* CoSBr in Pmmn: r2SCAN+rVV10 mean atomic volume 19.6 Å³/atom
* KBa2H2I3 in I4/mmm: DFT (r2SCAN) mean atomic volume 34.5 Å³/atom
* POBr9 in P2_1/m: r2SCAN+D4 mean atomic volume 33.4 Å³/atom
* Ag2HgAl2Se5 in Cm: DFT (r2SCAN) mean atomic volume 25.6 Å³/atom
* Os2PtB in P-3m1: DFT (r2SCAN) mean atomic volume 12.6 Å³/atom
* delafossite CuScO2 in R-3m: r2SCAN+rVV10 mean atomic volume 12.6 Å³/atom; vs experimental value: volume 12.75 Å³/atom (diffraction)
* BaCo2P2 in I4/mmm: DFT-PBEsol mean atomic volume 17.1 Å³/atom
* SrAuAl in I4_1md: DFT (r2SCAN) mean atomic volume 26.2 Å³/atom
* PdSe2 in Pnnm: DFT (r2SCAN) mean atomic volume 23.4 Å³/atom; vs experimental value: PdSe2 (Pbca): volume 21.20 Å³/atom (diffraction)
* BiCuO2 in P2_1/m: DFT (r2SCAN) mean atomic volume 16.1 Å³/atom
* ordered In0.5Ga0.5S in P6_3mc: r2SCAN+rVV10 mean atomic volume 23.9 Å³/atom
* CaThSe2 in R3m: DFT (r2SCAN) mean atomic volume 26.4 Å³/atom
* Ca2Ga2I in P63/mmc: r2SCAN+rVV10 mean atomic volume 26.8 Å³/atom
* KGaS2 in C2/c: DFT (r2SCAN) mean atomic volume 27.1 Å³/atom
* DyH2 in Fm-3m: DFT (r2SCAN) mean atomic volume 11.6 Å³/atom; vs experimental value: volume 11.72 Å³/atom (diffraction)
* AgInSiS4 in I-4: DFT (r2SCAN) mean atomic volume 24.2 Å³/atom
* LaAl in Cmcm: r2SCAN+rVV10 mean atomic volume 26.2 Å³/atom
* ordered Ta0.5Nb0.5SeCl in P3m1: r2SCAN+D4 mean atomic volume 21.1 Å³/atom
* Rb2Te3 in Cmc21: DFT (r2SCAN) mean atomic volume 42.2 Å³/atom; vs experimental value: Rb2Te3 (Pnma): volume 40.83 Å³/atom (diffraction)
* InNbS2 in P-6m2: DFT-PBEsol mean atomic volume 19.2 Å³/atom
* Li2MgIrSi in R3m: DFT (r2SCAN) mean atomic volume 14.1 Å³/atom
* BaAcTe4 in P4mm: r2SCAN+rVV10 mean atomic volume 35.5 Å³/atom
* Ba3Ni4P4H2 in P4mm: DFT (r2SCAN) mean atomic volume 18.4 Å³/atom
* KNaNiF6 in F-43m: r2SCAN+U mean atomic volume 13.2 Å³/atom
* TbNi2CuSi6 in P4/nmm: DFT (r2SCAN) mean atomic volume 14.8 Å³/atom
* Na2NbVN4 in Pc: DFT (r2SCAN) mean atomic volume 14.5 Å³/atom
* Sc3GaS6 in Cmc2_1: DFT-PBEsol mean atomic volume 19.2 Å³/atom
* Rb2LiIrH6 in Fm-3m: r2SCAN+rVV10 mean atomic volume 13.3 Å³/atom
* Th2Si(P2O7)3 in P-1, nonmagnetic calculation: DFT (r2SCAN) mean atomic volume 14.3 Å³/atom
* 2H-WSe2: r2SCAN+rVV10 mean atomic volume 20.7 Å³/atom; vs experimental value: volume 20.15 Å³/atom (diffraction)
* ZrSnO3 in R3m: DFT (r2SCAN) mean atomic volume 14.7 Å³/atom
* TiAs2S2 in R-3m: PBE+D3 mean atomic volume 19.3 Å³/atom